First-principles data

[r2SCAN+U] Na2SrV3O9 (P21/c): maximum local spin magnetic moment μ_spin within a sphere = 0.68 μB, energy of the lowest competing magnetic order relative to the lowest altermagnetic order = -4.2 meV per magnetic atom
[r2SCAN meta-GGA] NaAg2PdCl8 (P2/m): maximum local spin magnetic moment μ_spin within a sphere = 0.18 μB
[r2SCAN+rVV10] RbGdHgSe3 (Cmcm): maximum local spin magnetic moment μ_spin within a sphere = 6.99 μB, energy of the lowest competing magnetic order relative to the lowest altermagnetic order = -1.0 meV per magnetic atom
[r2SCAN meta-GGA] Fe2WAl (Fm-3m): maximum local spin magnetic moment μ_spin within a sphere = 1.86 μB
[r2SCAN meta-GGA] Ti4CrRu3 (P4/mmm): maximum local spin magnetic moment μ_spin within a sphere = 1.99 μB
[r2SCAN+U] rhombohedral cobalt hexafluorozirconate (R-3): maximum local spin magnetic moment μ_spin within a sphere = 2.66 μB
[r2SCAN meta-GGA] trivanadium silicide (I-42m): maximum local spin magnetic moment μ_spin within a sphere = 0.19 μB, energy of the lowest competing magnetic order relative to the lowest altermagnetic order = -0.4 meV per magnetic atom
[r2SCAN meta-GGA] AcFeTh2N5 (I4/mcm): maximum local spin magnetic moment μ_spin within a sphere = 2.60 μB
[r2SCAN meta-GGA] Ba3MgRuIrO9 (P-3m1): maximum local spin magnetic moment μ_spin within a sphere = 1.39 μB
[r2SCAN+rVV10] PdCl5 (P-1): maximum local spin magnetic moment μ_spin within a sphere = 0.52 μB
[r2SCAN meta-GGA] Sc2Se (P-3m1): maximum local spin magnetic moment μ_spin within a sphere = 0.33 μB
[r2SCAN meta-GGA] V5Cr4 (I4/mmm): maximum local spin magnetic moment μ_spin within a sphere = 1.26 μB
[r2SCAN+U] CuPd3F9 (Cc): maximum local spin magnetic moment μ_spin within a sphere = 0.76 μB, energy of the lowest competing magnetic order relative to the lowest altermagnetic order = -2.1 meV per magnetic atom
[r2SCAN+rVV10] K2SrPaSe4 (P2/m): maximum local spin magnetic moment μ_spin within a sphere = 0.98 μB
[r2SCAN+U] indium manganite (P63/mmc): maximum local spin magnetic moment μ_spin within a sphere = 3.25 μB; vs experimental value: MnInO3 (hexagonal manganite, P63cm): ordered moment 3.25 μB (for Mn, 1.5 K, neutron powder diffraction)
[r2SCAN+U] sodium hexafluoroferrate (P21/c): maximum local spin magnetic moment μ_spin within a sphere = 4.09 μB, splitting between spin-up and spin-down bands averaged over the top 1 eV of filled states = 0.006 eV, avg. spin splitting (CBM to CBM + 1 eV) = 0.00 eV, energy of the lowest competing magnetic order relative to the lowest altermagnetic order = 0.0 meV per magnetic atom